Benchmark for Nowotny chimney-ladder Mn15Si26

Volume
- calculated, PBE: 11.95 Å³/atom
- calculated, vdW-DF-cx: 11.76 Å³/atom
- calculated, PBE0: 12.33 Å³/atom
- calculated, r2SCAN: 11.7 Å³/atom
- calculated, BEEF-vdW: 11.92 Å³/atom
- calculated, B3LYP: 12.73 Å³/atom
- calculated, r2SCAN+D3: 11.47 Å³/atom
- calculated, HSE06+D3: 11.58 Å³/atom
- calculated, PBEsol: 11.63 Å³/atom
- calculated, LDA: 11.38 Å³/atom
- calculated, revPBE: 12.1 Å³/atom
- calculated, revPBE+D3: 11.37 Å³/atom
- calculated, optB86b-vdW: 11.87 Å³/atom
- calculated, optB88-vdW: 12.08 Å³/atom
- measured: 12.18 Å³/atom (diffraction)

Lattice constant a
- calculated, revPBE+D3: 5.402 Å
- calculated, vdW-DF-cx: 5.46 Å
- calculated, rev-vdW-DF2: 5.477 Å
- calculated, LDA: 5.399 Å
- calculated, BLYP: 5.572 Å
- calculated, optB86b-vdW: 5.475 Å
- calculated, vdW-DF3-opt2: 5.472 Å
- calculated, PBEsol: 5.44 Å
- calculated, vdW-DF2: 5.598 Å
- calculated, optB88-vdW: 5.506 Å
- calculated, PBE+D3: 5.433 Å
- calculated, PBE: 5.49 Å
- calculated, r2SCAN+D4: 5.432 Å
- calculated, rVV10: 5.512 Å
- measured: 5.525 Å (298 K)
- measured: 5.53 Å (approximate, common to the higher manganese silicides)
- measured: 5.531 Å (tetragonal)
- measured: 5.52 Å (Nowotny chimney ladder, tetragonal)

Lattice constant c
- calculated, PBE: 65.02 Å
- calculated, LDA: 64.01 Å
- calculated, HSE06+D3: 64.55 Å
- calculated, vdW-DF-cx: 64.72 Å
- calculated, rev-vdW-DF2: 64.97 Å
- calculated, BLYP: 66.19 Å
- calculated, r2SCAN+rVV10: 64.23 Å
- calculated, PBEsol: 64.44 Å
- calculated, RPBE: 65.37 Å
- calculated, vdW-DF3-opt2: 64.91 Å
- calculated, r2SCAN+D4: 64.09 Å
- calculated, rVV10: 65.31 Å
- calculated, optB86b-vdW: 64.94 Å
- calculated, r2SCAN+D3: 63.99 Å
- measured: 65.55 Å (298 K)
- measured: 65.44 Å (298 K)

Band gap
- calculated, revPBE+D3: 0.00 eV
- calculated, LDA: 0.00 eV
- calculated, r2SCAN+rVV10: 0.00 eV
- calculated, PBE0: 0.48 eV
- calculated, PBEsol: 0.00 eV
- calculated, optB88-vdW: 0.00 eV
- calculated, RPBE: 0.00 eV
- calculated, revPBE: 0.00 eV
- calculated, PBE: 0.00 eV
- calculated, r2SCAN+D4: 0.00 eV
- calculated, vdW-DF-cx: 0.00 eV
- calculated, r2SCAN: 0.09 eV
- calculated, HSE06+D3: 0.00 eV
- calculated, vdW-DF2: 0.00 eV
- measured: 0.7 eV (single crystal, thermal gap, extrapolated to 0 K, corrected for MnSi precipitates, resistivity vs temperature)